First-principles data

[r²SCAN] B2 YAu (Pm3̄m, #221): electron-phonon coupling constant λ = 0.564, electron MFP at 300 K = 4.895 nm
[MEAM (force field)] rock-salt columbium carbide (Fm3̄m, #225), at p = 7.5 GPa (remark: without LO-TO splitting): highest optical phonon frequency at Γ = 535 cm⁻¹ [expt.: NbC (Fm-3m) at ambient pressure: zone-centre TO phonon 17 THz (zone-centre optical mode, TO and LO not distinguished)]
[GGA-PBEsol] α-molybdenum monoboride: ρ_calc = 8.711 g/cm³, mean nearest-neighbour distance = 2.084 Å, a = 3.104 Å, c-axis length = 16.90 Å, avg. NN distance at the Mo site (7 neighbors) = 2.337 Å [expt.: density 8.65 g/cm³ (α), a = 3.11, c = 16.97 Å (α, MoB type)]
[PET-OMAD-S (machine-learned potential)] hexagonal close-packed rhenium, at p = 8 GPa: atomic volume = 14.2 Å³/atom [expt.: Re (P63/mmc) at ambient pressure: volume 14.71 Å³/atom (diffraction)]
[EAM (force field)] CoAgAl₂ (Fm3̄m, #225) (remark: without LO-TO splitting): highest optical phonon frequency at Γ = 218 cm⁻¹
[GGA-PBEsol] rock-salt CsF (Fm-3m): a = 5.957 Å, ρ_calc = 4.773 g/cm³, mean nearest-neighbour distance = 2.979 Å, mean interatomic distance between cesium and its 6 nearest neighbouring atoms = 2.979 Å [expt.: a = 6.01 Å (cF8), density 4.627 g/cm³ (NaCl structure)]
[GGA-PBE] rock-salt ScSe (Fm-3m) (remark: without LO-TO splitting): highest optical phonon frequency at Γ = 229 cm⁻¹
[PET-OMAD-S+D3(BJ) (machine-learned potential)] H₂CdO₂ (P3̄m1, #164), +2% biaxial (0001) strain at constant perpendicular cell length: strain energy = 3.928 meV atom⁻¹, mean in-plane stress σ_∥ (positive = tensile) = 3.186 GPa
[GGA-PBEsol] HfNbC₂ (P4/mmm, #123), m/n superlattice, m = 1, n = 1: Debye temperature (elastic) = 650.4 K
[GGA-PBE] CuAl₄ (I4/mmm, #139): atomic volume = 15.3 Å³/atom
[MACE-MPA-0 (machine-learned potential)] Au5Pd (R32): atomic volume = 17.6 Å³/atom
[r²SCAN] alpha-yttrium dicarbide: atomic volume = 13.9 Å³/atom [expt.: volume 13.95 Å³/atom (diffraction)]